Calculated properties

According to DFT (r2SCAN), Co₃PtCu intermetallic (R3m) (under 10 GPa) has a volumetric change of -4.327 %.
At the rev-vdW-DF2 level, C₄HfSi₂Zr (P3m1) shows a calculated electronic band gap of 0.82 eV.
According to SevenNet-l3i5 (machine-learned potential), HfZrCo2Au2Zn2 (P-4m2) has a ΔE_f of -0.31 eV atom⁻¹.
According to BEEF-vdW, Pd₅AuBi₄ intermetallic (Immm) has an atomic volume of 22.5 Å³ per atom.
According to DFT (r2SCAN), lithium zirconium rhodium germanide (LiZrRhGe) (F-43m) has a hole conductivity effective mass (directional harmonic mean) of 0.890 mₑ, a modulus of rigidity (Hill average) of 68.52 GPa, a modulus of elasticity (Hill average) of 177.7 GPa, an elastic stiffness coefficient c11 of 200.4 GPa and an elastic stiffness coefficient c12 of 118.8 GPa.
According to SevenNet-l3i5 (machine-learned potential), C₄HfSiZr₂ (P3m1) (under 10 GPa) has an atomic volume of 14.2 Å³ per atom.
At the MACE-MPA-0 (machine-learned potential) level, Co3Ni3Ge2Si4 (Pm) (+2.25% shear strain between [100] and [010]) shows a strain energy per atom of 1.744 meV/atom and a shear stress τ of 2.077 GPa.
At the rev-vdW-DF2 level, niobium molybdenum telluride (Nb₂MoTe₆) (C2/m) ((100) in-plane biaxial strain of +0.5%) (remark: doubtful) shows a density of states within about 0.2 eV of the Fermi energy of 0.364 states/eV per atom.
According to GW (G0W0@HSE06), Cu₂MgSSe₃Si (P1) (P1 site ordering, fraction of unlike pairs = 50%) has a calculated electronic band gap of 2.12 eV.
According to r²SCAN+D3(BJ), Hf₂S₃Se (Fmm2) (under 12 GPa) has a density of states within about 0.2 eV of the Fermi energy of 0.397 states/eV per atom.
According to WC, Zr₂TiCu₃ intermetallic (P4/mmm) has a density of states within about 0.2 eV of the Fermi energy of 1.326 states/eV per atom, a spin polarization near the Fermi level of 0.24 % and a largest local magnetic moment (spin contribution) of 0.377 μ_B.
According to DFT (r2SCAN), Ba₅Mg intermetallic (P4/mmm) has a bulk modulus B of 9 GPa.
At the rigid-ion Morse (force field) level, barium strontium zinc oxide (Ba₃Sr₂ZnO₆) (C2) shows a modulus of rigidity (Hill average) of 33.09 GPa, a modulus of elasticity (Hill average) of 84.61 GPa, a VRH Poisson's ratio of 0.279, a v_L (polycrystal) of 4.320 km s⁻¹, a transverse wave speed c_T in a polycrystalline solid of 2.393 km s⁻¹ and an elastic Debye temperature θ_D of 303.2 K.
According to SevenNet-0 (machine-learned potential), FeCu₈ intermetallic (I4/mmm) has a modulus of rigidity (Hill average) of 39.71 GPa, a modulus of elasticity (Hill average) of 108.3 GPa, an elastic stiffness coefficient c11 of 200.2 GPa, an elastic stiffness coefficient c12 of 80.76 GPa, an elastic stiffness coefficient c13 of 116.3 GPa and an elastic stiffness coefficient c33 of 161.8 GPa.
At the PBE0 level, lithium silver indium selenide (LiAgIn₂Se₄) (I-4) ((100) in-plane biaxial strain of +1%) shows a calculated electronic band gap of 2.39 eV.
At the HLE17 level, tin selenide (Sn₅Se₇) (C2/m) (remark: doubtful: the average over energy may be far from the value at the Fermi level itself, and can even change the other way) shows a density of states within about 0.4 eV of the Fermi energy of 0.288 states/eV per atom.
At the DFT (r2SCAN) level, Cu2TiSe2Te (Imm2) (+3% biaxial strain in the (001) plane, other dimensions held) shows a hole conductivity effective mass (directional harmonic mean) of 0.671 mₑ, a strain energy per atom of 15.79 meV/atom and an average in-plane stress (tensile positive) of 3.531 GPa.
According to SG4, Pb2AlGaSn2H2 (P3m1) has a density of states within about 0.4 eV of the Fermi energy of 0.250 states/eV per atom.
At the SevenNet-l3i5 (machine-learned potential) level, Fe5Co2Pt2Ni (P4mm) shows a ΔE_f of -0.15 eV atom⁻¹.
At the DFT (r2SCAN) level, Ti5Al (Cmmm) (+0.8% biaxial strain in the (001) plane) shows a maximum first-shell Ti–neighbour separation r_max of 2.926 Å and a strain component in the direction normal to (001) of -0.953 %.
According to vdW-DF-cx, AlBCu₂S₄ (Aem2) has an atomic volume of 16.1 Å³ per atom.
Experimentally, PbSe0.5Te0.5 (alloy, Fm-3m) has a band gap of 0.3 eV (300 K, optical gap). At the evGW0@r²SCAN level, Pb₂SeTe (P3m1) shows a calculated lowest direct band-gap energy E_dir of 1.484 eV.
According to r²SCAN+rVV10, Ni2Se3 (R-3m) (on the lattice of Pd2Se3) has a mean nearest-neighbour (NN) spacing of 2.421 Å and a Ni-site bond length averaged over the 6 nearest neighbours of 2.447 Å.
According to vdW-DF2, tungsten molybdenum titanium selenide (WMo₂TiSe₈) (P3m1) has a density of states within about 0.4 eV of the Fermi energy of 0.224 states/eV per atom.